Computed values

Q: What does r²SCAN give for hcp Lu ((0001) in-plane biaxial strain of +3%, no out-of-plane cell relaxation)?
A: The lowest zone-center optical phonon frequency (negative if imaginary) is 69.07 cm⁻¹, the e-ph resistivity at 300 K (I ∥ ab) is 67.35 uOhm cm, the phonon-induced electrical resistivity in the c direction at 300 K is 30.89 uOhm cm, the dimensionless electron–phonon coupling λel-ph is 0.565 and the conduction-electron mean free path at 300 K is 2.555 nm.
Experimentally, unstrained Lu (P63/mmc) has a resistivity of 76.6 μΩ cm (in the basal plane, 295 K, handbook value), a resistivity of 34.7 μΩ cm (single crystal, along c, 298 K) and an electron–phonon coupling constant of 0.31.

Task: estimate the RPBE result for tetragonal HfH2 (under biaxial strain of -0.8% in the (001) plane).
Answer: D(E) averaged from about 0.2 eV below to about 0.2 eV above EF 0.213 states/eV per atom, mean Fermi velocity ⟨vF⟩ 4.215 10⁵ m/s, strain energy Es 0.947 meV/atom and average in-plane normal stress (+ tensile, − compressive) -1.285 GPa